Ti2La2O5Se (#123)
functional: DFT-PBEsol
ρ_calc: 6.282 g/cm³
mean NN distance: 2.168 angstrom
cell length a: 3.987 angstrom
length of lattice vector c: 8.855 angstrom
average Se-site bond length (2 nearest neighbors): 2.555 angstrom

GaMn3 (#223), [111] axis strained uniaxially by +0.5%
functional: DFT (r2SCAN)
density of states within about 0.2 eV of the Fermi energy: 0.419 states/eV per atom
spin polarisation near the Fermi level: -11.52 %
maximum spin magnetic moment on a single atom: 3.770 μB
lab value: unstrained GaMn3 (I4/mmm): ordered moment 2 μB (powder, for Mn, neutron diffraction)

zincblende CoN
functional: DFT-PBEsol
density of states within about 0.2 eV of the Fermi energy: 0.709 states/eV per atom
mean Fermi velocity ⟨vF⟩: 5.063 10⁵ m/s
modulus of rigidity (Hill average): 54.62 GPa
polycrystalline Young's modulus (Hill): 153.8 GPa
stiffness matrix element C11: 331.1 GPa
stiffness matrix element C12: 253.2 GPa

Fe2Cr21C6 (#225)
functional: DFT-PBE
atomic volume: 10.1 Å³ per atom

TiWS3Te (#156)
functional: r2SCAN+rVV10
remark: doubtful: it includes the strain energy of another functional's geometry
E_form: -0.93 eV per atom

rutile TiO2
functional: Buckingham (force field)
remark: without LO-TO splitting
maximum zone-center phonon frequency (no LO-TO splitting): 870 1/cm
lab value: highest zone-centre phonon 826 cm⁻¹ (rutile, single crystal, B2g mode)

L10 FeNi (#123), uniaxial strain ∥ [001]: +3%, transverse dimensions constant
functional: DFT-PBEsol
mean NN distance: 2.473 angstrom
shortest Ni–neighbor distance in the first coordination shell: 2.473 angstrom
distance from nickel to the furthest atom in its first coordination sphere: 2.520 angstrom

CsRbH2 (P4/mmm)
functional: PET-OMAD-S (machine-learned potential)
stiffness matrix element C44: 6.27 GPa
VRH Poisson's ratio: 0.246
longitudinal sound speed in the polycrystalline material: 2.727 km/s
polycrystalline shear wave velocity: 1.583 km/s
Debye temperature from elastic constants: 171.1 K

ordered Mg0.25Cd0.5Zn0.25S (#8)
functional: PET-OMat-S (machine-learned potential)
modulus of rigidity (Hill average): 20.81 GPa
polycrystalline Young's modulus (Hill): 55.58 GPa
VRH Poisson's ratio: 0.335
longitudinal sound speed in the polycrystalline material: 4.668 km/s
polycrystalline shear wave velocity: 2.324 km/s
Debye temperature from elastic constants: 269.7 K

ordered W0.5Mo0.5Ru3 (#187), under biaxial strain of -1.5% in the (11-20) plane
functional: DFT-PBE
density of states within about 0.2 eV of the Fermi energy: 1.016 states/eV per atom
E(ε) − E(0): 12.40 meV per atom
mean in-plane stress σ∥ (positive = tensile): -9.324 GPa

ordered Ta0.5Nb1.5CN (#8), [010] axis strained uniaxially by -2%
functional: DFT-PBE
calculated VBM–CBM gap: 0.00 eV

ordered Sc0.75Al0.25N (#65), under biaxial strain of -0.8% in the (001) plane
functional: DFT-PBEsol
cell length a: 6.125 angstrom
lattice parameter b: 8.733 angstrom
length of lattice vector c: 3.112 angstrom
ρ_calc: 4.347 g/cm³
mean NN distance: 2.159 angstrom
shortest Sc–neighbor distance in the first coordination shell: 2.183 angstrom

Pd3AuBiSn (P3m1)
functional: MACE-MPA-0 (machine-learned potential)
remark: without LO-TO splitting
maximum zone-center phonon frequency (no LO-TO splitting): 131 1/cm

NbSe2, 2D slab, -1.2% equibiaxial in-plane strain
functional: DFT-PBEsol
work function: 5.52 eV

BaSrZrTiO6 (Pmmm)
functional: DFT-PBEsol
calculated VBM–CBM gap: 2.29 eV

Ca3AsSb (Pmm2), +2% biaxial strain in the (001) plane
functional: DFT-PBE
minimum optical phonon frequency ω_min at the Γ point (imaginary modes negative): 69.82 1/cm

ordered Hg0.5Zn0.5Se0.5Te0.5 (#160), under biaxial strain of -1% in the (10-10) plane
functional: Stillinger-Weber (force field)
E(ε) − E(0): 1.415 meV per atom
mean in-plane stress σ∥ (positive = tensile): -0.829 GPa

ordered Na0.5Li0.5TaO3 (#146)
functional: PBE0@PBE
calculated VBM–CBM gap: 5.86 eV

Sn4MoS10 (#164), under 6 GPa pressure
functional: vdW-DF-cx
remark: doubtful: the average over energy may be far from the value at the Fermi level itself, and can even change the other way
density of states within about 0.4 eV of the Fermi energy: 0.182 states/eV per atom

ZrTi3Si2Ge2 (Pm), -1.6% biaxial strain in the (010) plane
functional: MACE-MPA-0 (machine-learned potential)
E(ε) − E(0): 7.374 meV per atom
mean in-plane stress σ∥ (positive = tensile): -4.692 GPa

ordered Ga1.5Al0.5O3 (#8), [001] axis strained uniaxially by -0.75%
functional: DFT-PBEsol
remark: doubtful
directionally averaged hole effective mass (harmonic mean): 3.528 m₀

Cr3AgN (P-4m2)
functional: HSE03
maximum spin magnetic moment on a single atom: 2.723 μB

TiHf2S6, 2D slab
functional: DFT-PBE
ionization potential: 6.43 eV

PbTiSrBaO6 (#25), under biaxial strain of +1.6% in the (001) plane
functional: DFT-PBE
calculated VBM–CBM gap: 1.02 eV